Computed values

* KLiH2Se2 (space group P-4m2, tetragonal): GGA-PBEsol (remark: without LO-TO splitting) top zone-centre optical mode 2226 cm⁻¹
* YGaAl2O6 (space group R32), R32 order with 0% unlike pairs: r²SCAN (remark: doubtful: it includes the strain energy of another functional's geometry) relative energy vs. the R32 ordering with 100% heteroatomic pairs -76.36 meV atom⁻¹
* GaAl3O6 (space group R3, rhombohedral), +1.5% biaxial strain in the (11-20) plane: PET-MAD-S 1.6 (machine-learned potential) cell volume per atom 9 Å3/atom
* fct iron platinum, +1% biaxial strain in the (001) plane: SCAN total magnetic moment per atom 1.8 μB per atom [experimental value: unstrained FePt (P4/mmm): net moment = 1.7 μB/atom]
* IrNi3Si4 (space group Pm, monoclinic), -2% biaxial strain in the (100) plane: GFN1-xTB (tight binding) (remark: doubtful: it relaxed to a cell whose proportions differ from the given one's by over 8%) strain energy Es 4.657 meV atom⁻¹, average in-plane normal stress (+ tensile, − compressive) -2.925 GPa
* ScGe2SbS5, 2D sheet, -1% biaxial strain in its plane: HSE theoretical VBM–CBM gap 1.2 eV
* Pt3Pd (space group Cmmm, orthorhombic), -1% uniaxial strain along [100]: GGA-PBEsol density of states N(E) averaged over approximately EF ± 0.2 eV 1.830 states/eV per atom, strain energy Es 0.975 meV atom⁻¹, uniaxial tensile stress (negative in compression) -2.168 GPa
* VRu2NbO8 (space group Pm), on the lattice of VTa2NbO8: GGA-PBEsol (remark: doubtful: the average over energy may be far from the value at the Fermi level itself, and can even change the other way) density of states N(E) averaged over approximately EF ± 0.4 eV 0.512 states/eV per atom
* Hf3AlC2 MAX phase: MACE-MPA-0 (machine-learned potential) compression modulus 176 GPa
* WMoTe4, 2D sheet: revPBE CBM depth below vacuum 3.7 eV
* GaP (gallium monophosphide) (space group R-3m, rhombohedral), -2.4% biaxial strain in the (10-10) plane: GW (G0W0 from PBEsol) theoretical minimum direct band gap 1.552 eV [experimental value: unstrained GaP (phase not stated): smallest direct gap = 2.77 eV (4 K)]
* InGaS2 (space group R3m, rhombohedral): SevenNet-0+D3(BJ) (machine-learned potential) single-crystal elastic constant C44 7.55 GPa
* WCrS2Se2 (space group P3m1, trigonal): PET-MAD-S 1.6+D3(BJ) (machine-learned potential) lowest ω_opt(Γ) (< 0 if imaginary) 20.80 cm⁻¹
* WMoSe2Te2 (space group P-6m2, hexagonal), +0.5% biaxial strain in the (0001) plane: r2SCAN+D3(BJ) strain energy Es 0.614 meV atom⁻¹, average in-plane normal stress (+ tensile, − compressive) 0.947 GPa
* TiO2 (titanium(IV) oxide) (space group P4_2/nmc, tetragonal), on the lattice of HfO2: GGA-PBEsol mean nearest-neighbour distance 1.944 Å, average distance from the Ti site to its 4 nearest neighbors 1.944 Å
* HfSn3S8 (space group P-4m2): LDA (remark: doubtful: it includes the strain energy of another functional's geometry) formation energy per atom -0.7 eV/atom
* ScBiO4 (space group I-4, tetragonal): GGA-PBEsol cell volume per atom 27 Å3/atom
* GaSb (gallium(III) antimonide) (space group P4/mmm, tetragonal), on the lattice of AlSb: GGA-PBEsol density of states N(E) averaged over approximately EF ± 0.2 eV 0.516 states/eV per atom, average vF 13.13 10⁵ m/s
* cubic zinc monoselenide, -2.25% biaxial strain in the (110) plane, other dimensions held: GW (G0W0 from PBE) theoretical VBM–CBM gap 2.5 eV [experimental value: unstrained ZnSe (cubic, F-43m): band gap = 2.8 eV]
* Al3As2Sb (space group P3m1, trigonal): r²SCAN θD from the mean sound velocity 360.9 K
* RuCoNi2Al4 (space group R-3m), +1.6% biaxial strain in the (0001) plane, other dimensions held: revPBE density of states N(E) averaged over approximately EF ± 0.2 eV 0.434 states/eV per atom, spin polarization P close to the Fermi level 12.78 %, highest spin magnetic moment among all atomic sites 0.846 Bohr magnetons
* Co2Cu (space group P-3m1, trigonal), +3% biaxial strain in the (0001) plane: GGA-PBEsol strain along the (0001) plane normal -1.734 %
* HfVS4 (space group P-3m1, trigonal), +2% biaxial strain in the (0001) plane: GGA-PBE density of states N(E) averaged over approximately EF ± 0.4 eV 0.423 states/eV per atom, spin polarization P close to the Fermi level 80.34 %, highest spin magnetic moment among all atomic sites 1.140 Bohr magnetons
* PtNiGe2 (space group Pmc2_1, orthorhombic), -2% uniaxial strain along [001]: GGA-PBEsol lattice constant a 3.596 Å, lattice constant b 6.009 Å, unit-cell parameter c 5.398 Å, density 11.36 g/cm3, mean nearest-neighbour distance 2.390 Å, minimum first-shell coordination distance d_min of Ge 2.370 Å